Calculations on Cr₁₂MnBa₁₇S₃₆ (space group P1, No. 1) with hybrid DFT (HSE06) yield an energy of formation of -1.68 eV per atom. With r2SCAN+rVV10, we obtain for GaZnCuSe₃ (space group C222₁, No. 20) an energy of formation of -0.65 eV per atom. Calculations on V9C2N4 (space group P-3c1) with DFT (r2SCAN) yield an energy of formation of -0.97 eV per atom. With HSEsol, we obtain for Be₇MgAg₁₆Si₈Te₃₂ (space group I4̄, No. 82) an energy of formation of -0.25 eV per atom. With hybrid DFT (HSE06), we obtain for MoTiN₂ (space group P6₃/mmc, No. 194) an energy of formation of -0.89 eV per atom. With optB86b-vdW, we obtain for YInSe3 (space group R3m) an energy of formation of -1.20 eV per atom. With DFT (r2SCAN), we obtain for CoMoTi₄ (space group P3m1, No. 156) an energy of formation of -0.10 eV per atom. Calculations on SnBrCl (space group Pnma, No. 62) with DFT (r2SCAN) yield an energy of formation of -1.00 eV per atom. With DFT (r2SCAN), we obtain for SrP₃ (space group C2/m, No. 12) an energy of formation of -0.78 eV per atom. With DFT (LDA), we obtain for Nb₅TiC₆ (space group C2/m, No. 12) an energy of formation of -0.70 eV per atom. With r2SCAN+rVV10, we obtain for Cu₄Y₃Ge₄ (space group Immm, No. 71) an energy of formation of -0.68 eV per atom. With DFT (r2SCAN), we obtain for Fe₂Ti₄As₃ (space group Amm2, No. 38) (non-spin-polarized) an energy of formation of -0.65 eV per atom. With DFT (PBEsol), we obtain for beta-V₂Zn₂O₇ (space group C2/m, No. 12) an energy of formation of -2.05 eV per atom. With r2SCAN+D4, we obtain for YO₄N (space group Pcca, No. 54) an energy of formation of -1.88 eV per atom. With DFT (r2SCAN), we obtain for Mg31TlGe16 (space group I-43m) an energy of formation of -0.32 eV per atom. With DFT (r2SCAN), we obtain for Hf₄BN₂ (space group R3̄m, No. 166) an energy of formation of -1.34 eV per atom. Calculations on defect zinc-blende C₃P₄ (non-spin-polarized) with DFT (r2SCAN) yield an energy of formation of 0.49 eV per atom. Calculations on AuBaAs (space group P6₃/mmc, No. 194) with DFT (r2SCAN) yield an energy of formation of -1.09 eV per atom. Calculations on CuPd₃Er₄ (space group Im3̄m, No. 229) with DFT (r2SCAN) yield an energy of formation of -0.80 eV per atom. With DFT (r2SCAN), we obtain for Sc8OsCu2 (space group C2/m) an energy of formation of -0.26 eV per atom. With r2SCAN+rVV10, we obtain for TiTaSe (space group P4/nmm) an energy of formation of -0.54 eV per atom. Calculations on TiHf₂N₂ (space group Immm, No. 71) with DFT (r2SCAN) yield an energy of formation of -1.52 eV per atom. With HSEsol, we obtain for Al₈Ga₇ZnSb₁₆ (space group P1, No. 1) an energy of formation of -0.22 eV per atom. Calculations on C3O2S2F4 (space group P21/c) with r2SCAN+rVV10 yield an energy of formation of -1.12 eV per atom. Calculations on ordered Hf₀.₅Ti₀.₅O₂ (space group P2₁2₁2, No. 18) with DFT (r2SCAN) yield an energy of formation of -3.52 eV per atom. When HfTiO4 (orthorhombic alpha-PbO2 type, disordered, Pbcn) is measured, the formation enthalpy is -2034 kJ/mol (powder, 298 K, oxide-melt solution calorimetry with tabulated oxide enthalpies). With DFT (r2SCAN), we obtain for Rb₂SiS₃ (space group C2/m, No. 12) an energy of formation of -1.31 eV per atom. Calculations on Zn₅₆Mg₇PbO₆₄ (space group Cm, No. 8) with DFT (r2SCAN) yield an energy of formation of -1.76 eV per atom. Calculations on Lu₂SI₂ (space group P3̄m1, No. 164) with r2SCAN+rVV10 yield an energy of formation of -1.69 eV per atom. Calculations on ABW-type FeCsSiO₄ with r2SCAN+U yield an energy of formation of -2.45 eV per atom. With DFT (r2SCAN), we obtain for L10 NiPt (space group P4/mmm) an energy of formation of -0.13 eV per atom. Experimentally, Pt0.5Ni0.5 (alloy, Fm-3m) has a formation enthalpy of -0.09601 eV/atom (298 K, solid solution, from solid Pt and Ni). With r2SCAN+rVV10, we obtain for CuC₂N₃H₂ (space group P1̄, No. 2) an energy of formation of 0.06 eV per atom. Calculations on Zn₁₆Cd₁₅HgSe₃₂ (space group I4̄m2, No. 119) with HSEsol yield an energy of formation of -0.77 eV per atom.